Calculated properties

## Al1 As1 Ga1 Sb1 in C2/m
DFT (PBEsol) results
cell parameter a: 5.816 Å
b lattice parameter: 5.456 Å
c-axis lattice parameter: 5.765 Å
theoretical density: 5.995 g/cc
average nearest-neighbor distance ⟨d_NN⟩: 2.728 Å
∠(a, c) of the conventional cell: 117.3 deg

## Mg1 O2 Zn1 in P3m1, -2% biaxial strain in the (0001) plane
DFT (PBEsol) results
cell parameter a: 3.198 Å
c-axis lattice parameter: 15.77 Å
theoretical density: 4.341 g/cc
average nearest-neighbor distance ⟨d_NN⟩: 1.959 Å
minimum first-shell coordination distance d_min of O: 1.945 Å
longest O bond length in the first coordination shell: 1.976 Å

## Au1 Cs1 Te1 in Pmma, -2.4% biaxial strain in the (001) plane
DFT (PBEsol) results
cell parameter a: 5.781 Å
b lattice parameter: 5.259 Å
c-axis lattice parameter: 7.420 Å
theoretical density: 6.734 g/cc
average nearest-neighbor distance ⟨d_NN⟩: 2.982 Å
minimum first-shell coordination distance d_min of Au: 2.620 Å
experiment: Au1 Cs1 Te1 (Pmma): a = 6.211, b = 5.327, c = 7.172 Å (diffraction, on the paper's own axes)

## Au1 Cu1 O4 in Amm2, at 4 GPa
PBE+D3(BJ) results
remark: doubtful
cell parameter a: 4.404 Å
b lattice parameter: 2.992 Å
average nearest-neighbor distance ⟨d_NN⟩: 1.977 Å
minimum first-shell coordination distance d_min of Au: 2.026 Å
longest Au bond length in the first coordination shell: 2.028 Å
(V − V_0)/V_0: -5.209 %